Computed values

DFT-HSE06 gives Ru₂VSi (space group No. 225) a cell length a of 5.886 Å.

PBE0 predicts that B2 HfRu (space group Pm-3m) has a cell length a of 3.231 Å. In experiments on it, a = 3.225 Å (diffraction).